Computed values

hybrid DFT (HSE06) predicts that BeHgGe2P4 (space group Ama2) has an average volume per atom of 19.7 Å³/atom. CHGNet 0.3.0 (machine-learned potential) predicts that Ni3Co3Ga2 (space group Pmmm, #47) has an average volume per atom of 11.5 Å³/atom. PET-OMat-S (machine-learned potential) predicts that Zr4TaN4 (space group I4/m, #87) (biaxially strained by +2% in the (001) plane) has an average volume per atom of 13.4 Å³/atom. OFR2 gives NbCr3CN3 (space group P3m1, #156) an electronic DOS in a window of about ±0.2 eV centered on the Fermi energy of 0.421 states/eV per atom. DFT-PBEsol predicts that mercury(II) selenide (space group R3m, #160) has an average volume per atom of 29.0 Å³/atom. As measured, HgSe (F-43m) has a volume of 27.98 Å³/atom (diffraction). r²SCAN+D3(BJ) gives Pt2Ta2SSe7 (space group P3m1, #156) a density of 8.433 g/cm3, a nearest-neighbor distance averaged over all atoms of 2.531 Å, an a of 3.589 Å, a cell parameter along the c axis of 23.60 Å and a mean distance d_avg of the 6 nearest atoms from the Pt site of 2.487 Å. PET-MAD-S 1.6+D3(BJ) (machine-learned potential) gives Cd2Hg3Se5 (space group R3m, #160) an average volume per atom of 28.9 Å³/atom. r²SCAN+rVV10 gives Cu2Se3 (space group Cmcm, #63) (biaxially strained by +2.4% in the (010) plane) an average volume per atom of 21.7 Å³/atom. r²SCAN+rVV10 predicts that Zr2Nb2Cr6CoNi (space group P2/m) has an electronic DOS in a window of about ±0.4 eV centered on the Fermi energy of 1.192 states/eV per atom. DFT (LDA) gives Hf3Au5 (space group P4/mmm, #123) (remark: doubtful: it includes the strain energy of another functional's geometry) an E_f of -0.61 eV per atom. DFT-PBEsol gives AgHF2 (space group P63/mmc) an average volume per atom of 13.9 Å³/atom. DFT (r2SCAN) gives Mg3BN3 (space group P4/mmm) (+1.5% biaxial strain in the (100) plane, other dimensions held) a lowest optical-branch frequency at the BZ center (negative for an imaginary mode) of 150.4 cm^-1.